According to HSE06, Na<sub>2</sub>LiRhH<sub>6</sub> [P-3m1] has a calculated smallest valence-to-conduction band gap at the same k-point of 4.238 eV and a directional harmonic mean hole mass ⟨1/m<sub>h</sub>*⟩⁻¹ of 1.064 m0. According to DD-RSH-CAM, ScZn<sub>2</sub>BiO<sub>6</sub> [R3] has a calculated smallest valence-to-conduction band gap at the same k-point of 4.103 eV. At the LDA level, zirconia (ZrO<sub>2</sub>) [C2/m] shows a calculated smallest valence-to-conduction band gap at the same k-point of 4.579 eV. In experiments on ZrO2 (monoclinic, P21/c), the smallest direct gap is 5.3 eV (electron energy loss spectroscopy). At the evGW0@r2SCAN level, CdZn<sub>2</sub>S<sub>3</sub> [I-4m2] (+3% (001) biaxial strain) shows a calculated smallest valence-to-conduction band gap at the same k-point of 2.944 eV. According to M08-SO, SrAg2S2 [I41/amd] (-2% uniaxial strain along [110]) has a calculated smallest valence-to-conduction band gap at the same k-point of 4.732 eV. According to r2SCAN+D3(BJ), cubic Ca3AsBr3 [Pm-3m, No. 221] has a calculated smallest valence-to-conduction band gap at the same k-point of 1.971 eV. According to HSE06, zinc silicon nitride (ZnSiN<sub>2</sub>) [R3m] (pressurized to 10 GPa) has a calculated smallest valence-to-conduction band gap at the same k-point of 2.293 eV. At the HSEsol+SOC level, Fr<sub>2</sub>CsK<sub>3</sub>I<sub>6</sub> [C2/m] shows a calculated smallest valence-to-conduction band gap at the same k-point of 4.184 eV. At the B3PW91 level, ScAlN2 [C2/m] (+1% uniaxial strain along [100]) shows a calculated smallest valence-to-conduction band gap at the same k-point of 3.161 eV. At the HSE06 level, HfSSe [Pnma] shows a calculated smallest valence-to-conduction band gap at the same k-point of 1.642 eV. According to r2SCANh, vacancy-ordered double perovskite cesium zirconium bromide [Fm-3m] (cell parameters taken from Rb<sub>2</sub>ZrBr<sub>6</sub>) has a calculated smallest valence-to-conduction band gap at the same k-point of 3.820 eV. Experimentally, Cs2ZrBr6 (Fm-3m) has an optical gap of 3.76 eV (nanostructure, UV-visible absorption onset). At the M06-2X level, MgZnO2 [P3m1] (+4.5% uniaxial strain along [0001], other dimensions held) shows a calculated smallest valence-to-conduction band gap at the same k-point of 6.549 eV. Experimentally, MgZnO2 (alloy, P63mc) has a band gap of 4.5 eV (film). According to vdW-DF2, BaV2PdO8 [P-3] (-1% biaxial strain in the (11-20) plane) has a calculated smallest valence-to-conduction band gap at the same k-point of 1.630 eV. At the GW (G0W0@r2SCAN) level, orthorhombic indium vanadate (strained +0.75% in shear between [010] and [001]) shows a calculated smallest valence-to-conduction band gap at the same k-point of 5.483 eV. According to HSE06, ordered Ge<sub>0.2</sub>Si<sub>0.8</sub> [I-4m2] has a calculated smallest valence-to-conduction band gap at the same k-point of 1.057 eV. According to SCAN, BeZn<sub>2</sub>STe<sub>2</sub> [P6<sub>3</sub>mc] (+3% (11-20) biaxial strain) has a calculated smallest valence-to-conduction band gap at the same k-point of 0.524 eV. According to HSE06, RbNbO3 [R3m] (on the lattice of KNbO3) has a calculated smallest valence-to-conduction band gap at the same k-point of 4.429 eV. At the HSE06 level, Li2AlH5 [P4/mmm] shows a calculated smallest valence-to-conduction band gap at the same k-point of 3.079 eV. According to LDA, Zr2N2S [P-3m1] has a calculated smallest valence-to-conduction band gap at the same k-point of 1.549 eV. According to HSE06, rock-salt CaO [Fm-3m] (+0.8% biaxial strain in the (111) plane) has a calculated smallest valence-to-conduction band gap at the same k-point of 5.658 eV. Experimentally, unstrained CaO (NaCl type, Fm-3m) has a smallest direct gap of 6.88 eV (single crystal, 2 K, direct gap at X point). According to r2SCAN+rVV10, Lu2IClBr4 [P1] (on the lattice of In2IClBr4) has a calculated smallest valence-to-conduction band gap at the same k-point of 3.745 eV. At the r2SCAN+rVV10 level, SrCaPb<sub>2</sub>O<sub>6</sub> [Pmc2<sub>1</sub>] shows a calculated smallest valence-to-conduction band gap at the same k-point of 1.140 eV. According to PBEsol+D3(BJ), MgZn<sub>4</sub>S<sub>3</sub>Se<sub>2</sub> [R3m] (+3.6% [1-100] uniaxial strain, lateral dimensions fixed) has a calculated smallest valence-to-conduction band gap at the same k-point of 1.529 eV. At the LDA level, MgY<sub>2</sub>F<sub>8</sub> [C2/m] (ε_[010] = +3%, uniaxial) shows a calculated smallest valence-to-conduction band gap at the same k-point of 7.124 eV. According to r2SCAN, SnHgSe<sub>2</sub> [P6<sub>3</sub>mc] has a calculated smallest valence-to-conduction band gap at the same k-point of 0.443 eV. At the HSE06 level, thortveitite-type scandium pyrogermanate ((100) plane strained biaxially by +1.5%, remaining dimensions unchanged) shows a calculated smallest valence-to-conduction band gap at the same k-point of 6.189 eV, a strain-induced change in total energy of 5.820 meV per atom and an average in-plane stress (tensile positive) of 4.873 GPa. At the PBEsol level, Zn<sub>3</sub>Se<sub>2</sub>Te [P3m1] shows a calculated smallest valence-to-conduction band gap at the same k-point of 0.472 eV. At the GLLB-SC level, AgSnGaF<sub>6</sub> [P3] (-1.5% (0001) biaxial strain) shows a calculated smallest valence-to-conduction band gap at the same k-point of 5.630 eV. According to HSE06, aluminum phosphide (AlP) [P4<sub>2</sub>/mnm] has a calculated smallest valence-to-conduction band gap at the same k-point of 2.585 eV. In experiments on AlP (F-43m), the smallest direct gap is 3.56 eV (300 K). According to HSE06, germanium difluoride (GeF<sub>2</sub>) [P2<sub>1</sub>2<sub>1</sub>2<sub>1</sub>] has a calculated smallest valence-to-conduction band gap at the same k-point of 5.627 eV. According to HSE06, NaCaLaF<sub>6</sub> [P3] (-3% (0001) biaxial strain) has a calculated smallest valence-to-conduction band gap at the same k-point of 9.905 eV. At the r2SCAN0 level, Sr<sub>2</sub>CdTeO<sub>6</sub> [Fm-3m] shows a calculated smallest valence-to-conduction band gap at the same k-point of 4.508 eV. In the lab, Sr2CdTeO6 (P21/c) shows a band gap of 3.8 eV (powder, diffuse reflectance).